Formula  Space group  System  Method  Remark  Result  experimental value
3R-indium monoselenide  -  under biaxial strain of -2% in the (0001) plane  PET-OMat-S+D3(BJ) (machine-learned potential)  -  mean phonon thermal conductivity κph at a temperature of 300 K 7.174 W/(m K); lattice contribution to the thermal conductivity normal to the c axis at 300 K 10.05 W/(m K); κph ∥ c at 300 K 1.427 W/(m K); average lattice thermal conductivity of the isotopically pure crystal at 300 K 7.319 W/(m K)  unstrained InSe (R3m): thermal conductivity 8.5 W/(m K) (in the basal plane, 295 K, beam-offset time-domain thermoreflectance); unstrained InSe (γ, R3m): thermal conductivity 10.42 W/(m K) (in the basal plane), thermal conductivity 0.76 W/(m K) (along c)
Zn4CdSSe4  Imm2  -  PET-OMAD-S (machine-learned potential)  -  mean phonon thermal conductivity κph at a temperature of 300 K 6.826 W/(m K); average lattice thermal conductivity of the isotopically pure crystal at 300 K 7.004 W/(m K)  -
Li2HfF6 (lithium hexafluorohafnate)  P-31m  -  PET-MAD-S 1.6+D3(BJ) (machine-learned potential)  -  mean phonon thermal conductivity κph at a temperature of 300 K 3.815 W/(m K); lattice contribution to the thermal conductivity normal to the c axis at 300 K 3.442 W/(m K); κph ∥ c at 300 K 4.562 W/(m K); average lattice thermal conductivity of the isotopically pure crystal at 300 K 3.822 W/(m K)  -
TiO2 (titanium dioxide)  Pnma  -  PET-OMat-S+D3(BJ) (machine-learned potential)  -  mean phonon thermal conductivity κph at a temperature of 300 K 8.402 W/(m K); average lattice thermal conductivity of the isotopically pure crystal at 300 K 8.436 W/(m K)  TiO2 (phase not stated): thermal conductivity 3.4 W/(m K) (ceramic, commercial substrate)
Hf3SnO8  P-43m  -  PET-OMat-S (machine-learned potential)  -  mean phonon thermal conductivity κph at a temperature of 300 K 2.858 W/(m K); average lattice thermal conductivity of the isotopically pure crystal at 300 K 2.861 W/(m K)  -
ZnCdMg2O4  P-4m2  pressurized to 6 GPa  r2SCAN  -  mean phonon thermal conductivity κph at a temperature of 300 K 20.87 W/(m K); lattice contribution to the thermal conductivity normal to the c axis at 300 K 27.11 W/(m K); κph ∥ c at 300 K 8.374 W/(m K); average lattice thermal conductivity of the isotopically pure crystal at 300 K 22.12 W/(m K)  -
SrTaNO2  I4cm  -  r2SCAN  -  mean phonon thermal conductivity κph at a temperature of 300 K 8.269 W/(m K); lattice contribution to the thermal conductivity normal to the c axis at 300 K 8.748 W/(m K); average lattice thermal conductivity of the isotopically pure crystal at 300 K 8.285 W/(m K)  -
InSc2N3  Immm  under biaxial strain of +0.8% in the (010) plane  PET-MAD-S 1.6 (machine-learned potential)  -  mean phonon thermal conductivity κph at a temperature of 300 K 13.95 W/(m K); average lattice thermal conductivity of the isotopically pure crystal at 300 K 13.96 W/(m K)  -
Y2O2Se (yttrium oxyselenide)  P-3m1  -  PET-OMAD-S (machine-learned potential)  -  mean phonon thermal conductivity κph at a temperature of 300 K 14.31 W/(m K); lattice contribution to the thermal conductivity normal to the c axis at 300 K 14.98 W/(m K); κph ∥ c at 300 K 12.96 W/(m K); average lattice thermal conductivity of the isotopically pure crystal at 300 K 14.85 W/(m K)  -
WSeS (tungsten sulfoselenide)  P-6m2  m/n superlattice, m = 2, n = 2  rVV10  -  mean phonon thermal conductivity κph at a temperature of 300 K 54.63 W/(m K); lattice contribution to the thermal conductivity normal to the c axis at 300 K 80.95 W/(m K); average lattice thermal conductivity of the isotopically pure crystal at 300 K 64.79 W/(m K)  -
Mg8Se5S3  I4/mmm  -  PBEsol  -  mean phonon thermal conductivity κph at a temperature of 300 K 6.129 W/(m K); lattice contribution to the thermal conductivity normal to the c axis at 300 K 6.171 W/(m K); κph ∥ c at 300 K 6.046 W/(m K); average lattice thermal conductivity of the isotopically pure crystal at 300 K 6.221 W/(m K)  -
Zn2MgS2Se  I-4m2  -  r2SCAN  -  mean phonon thermal conductivity κph at a temperature of 300 K 12.29 W/(m K); lattice contribution to the thermal conductivity normal to the c axis at 300 K 13.79 W/(m K); average lattice thermal conductivity of the isotopically pure crystal at 300 K 12.73 W/(m K)  -
ScInN2  R-3m  at 4 GPa  PET-MAD-S 1.6 (machine-learned potential)  -  mean phonon thermal conductivity κph at a temperature of 300 K 18.92 W/(m K); lattice contribution to the thermal conductivity normal to the c axis at 300 K 20.67 W/(m K); κph ∥ c at 300 K 15.42 W/(m K); average lattice thermal conductivity of the isotopically pure crystal at 300 K 18.94 W/(m K)  -
MgKAs  P4/nmm  -  PET-OMAD-S (machine-learned potential)  -  mean phonon thermal conductivity κph at a temperature of 300 K 3.095 W/(m K); lattice contribution to the thermal conductivity normal to the c axis at 300 K 4.008 W/(m K); κph ∥ c at 300 K 1.268 W/(m K); average lattice thermal conductivity of the isotopically pure crystal at 300 K 3.147 W/(m K)  -
Mg2ZnO3  Immm  at 8 GPa  PET-OMat-S (machine-learned potential)  -  mean phonon thermal conductivity κph at a temperature of 300 K 19.95 W/(m K); average lattice thermal conductivity of the isotopically pure crystal at 300 K 20.54 W/(m K)  -
Ga4In2As5Sb  P3m1  -  r2SCAN  doubtful; metallic, and in good metals electrons carry most of the heat; the lattice part leaves out scattering by electrons, so may be too high  mean phonon thermal conductivity κph at a temperature of 300 K 9.069 W/(m K); lattice contribution to the thermal conductivity normal to the c axis at 300 K 11.36 W/(m K); κph ∥ c at 300 K 4.482 W/(m K); average lattice thermal conductivity of the isotopically pure crystal at 300 K 9.195 W/(m K)  -